cubic O3SrTi by GW (G0W0@PBE) -> calculated energy band gap 3.20 eV; vs expt.: band gap 3.2 eV (powder, photoelectrochemical photocurrent spectrum)
GePbSiSn (Pmm2), 3 + 3 superlattice by SevenNet-0 (machine-learned potential) -> ΔH_f 0.28 eV per atom
AgBiLi2 (F-43m) by rSCAN -> electronic density of states near the Fermi level (within about 0.4 eV) 0.056 states/eV per atom
BiSbTe3, 2D sheet, two layers, turned 180°, Te over a deeper Te by r2SCAN+D3(BJ) (remark: doubtful) -> ionization potential 4.84 eV
HfN2Ta (P-6m2) by r²SCAN -> electronic density of states near the Fermi level (within about 0.4 eV) 0.346 states/eV per atom
Pb2SSe3Sn2 (Pm), 4 + 4 superlattice by rev-vdW-DF2 -> average nearest-neighbor distance around Sn (CN = 3) 2.814 Å, average nearest-neighbor distance around Pb (CN = 3) 2.976 Å
antiperovskite CCo3Zn by r²SCAN -> net spin moment 0.83 μB per atom
TaSe2, sheet, two layers, parallel, Se over a hollow by PBE+D3(BJ) -> electronic density of states near the Fermi level (within about 0.2 eV) 0.789 states/eV per atom, bilayer E_bind per unit area 0.556 J m-2
GeNbSiTi (Pmm2) by AM05 -> electronic density of states near the Fermi level (within about 0.4 eV) 0.576 states/eV per atom
AsGa3In3P5 (Cm), 1 + 1 superlattice by GFN1-xTB (tight binding) -> VRH shear modulus G 29.25 GPa, E_VRH 76.91 GPa, highest Gamma-point phonon wavenumber of the calculated cell 366.4 cm-1, ν_VRH 0.315, estimated Vickers hardness (empirical correlation) 4.416 GPa, polycrystalline longitudinal sound velocity 4.917 km/s
Al2S4Zn, 2D sheet, two layers, parallel, S over Al by DFT-LDA (remark: doubtful) -> E_vac − E_F 3.44 eV
CuIr (P4/mmm), 3 + 3 superlattice by GGA-PBE -> ΔH_f 0.04 eV per atom
AlGaInO6Sc (R3), 2 + 2 superlattice by GGA-PBEsol -> volume per atom 10.7 Å^3/atom
GaSe, sheet, two layers, turned 180°, Se over a hollow by PBEsol+D3(BJ) -> electron affinity 4.15 eV
As2Ga4PSb (Pm), 1 + 1 superlattice by GGA-PBEsol -> density ρ 5.151 g/cm3, mean NN distance 2.434 Å, a 7.008 Å, unit-cell edge length b 4.044 Å, c lattice constant 7.016 Å, cell angle beta (conventional cell) 109.5 deg
ordered AlSb0.5As0.5 (Pmm2), 3 + 3 superlattice by GGA-PBE -> electron effective mass 0.14 m0
S2V, 2D sheet by DFT-LDA -> E_vac − E_F 5.71 eV
Nb2Re4TaTi (P2/m), 1 + 1 superlattice by GGA-PBE -> volume per atom 16.1 Å^3/atom
ordered In0.5Ga0.5Te, 2D sheet, two layers, turned 180°, Te over In by PBE+D3 -> calculated smallest direct gap 0.957 eV
antiperovskite Li3OBr (Pm-3m) by MACE-MPA-0 (machine-learned potential) -> ΔH_f -1.78 eV per atom
Ti2GaC MAX phase (P63/mmc) by GGA-PBEsol -> ΔH_f -0.83 eV per atom
CoRu2W (P-6m2) by MACE-MPA-0 (machine-learned potential) -> VRH shear modulus G 108.1 GPa, E_VRH 289.4 GPa, elastic stiffness constant C11 433.4 GPa, elastic stiffness constant C12 206.7 GPa, elastic stiffness constant C13 227.1 GPa, elastic stiffness constant C33 525.1 GPa
ordered KBr0.5I0.5 (C2/m) by PET-OMAD-S+D3(BJ) (machine-learned potential) -> ΔH_f -1.87 eV per atom
Co2GeNiPdSi3 (Pm), 1 + 1 superlattice by SevenNet-0 (machine-learned potential) -> VRH shear modulus G 47.72 GPa, E_VRH 130.5 GPa, highest Gamma-point phonon wavenumber of the calculated cell 390.1 cm-1
CNTa2 (Pmm2) by GGA-PBE -> ΔH_f -0.72 eV per atom
MoS2, 2D sheet by PBE+D3(BJ) -> electron affinity 4.16 eV
C2Mo2NbSi2W (P3m1), 1 + 1 superlattice by r²SCAN -> electronic density of states near the Fermi level (within about 0.4 eV) 0.499 states/eV per atom
C2TiV (R-3m) by GGA-PBE -> ΔH_f -0.71 eV per atom
CdPb3Se2Te2 (P2_1/m), 2 + 2 superlattice by r²SCAN -> ΔH_f -0.56 eV per atom
Al2MoN4W (P3m1), 1 + 1 superlattice by SevenNet-l3i5 (machine-learned potential) -> volume per atom 11.5 Å^3/atom
InSSeTa (Pmm2), 1 + 1 superlattice by revPBE -> ΔH_f -0.71 eV per atom
ordered NbAs0.5P0.5 (Pmn2_1), 2 + 2 superlattice by GGA-PBEsol -> average nearest-neighbor distance around As (CN = 6) 2.605 Å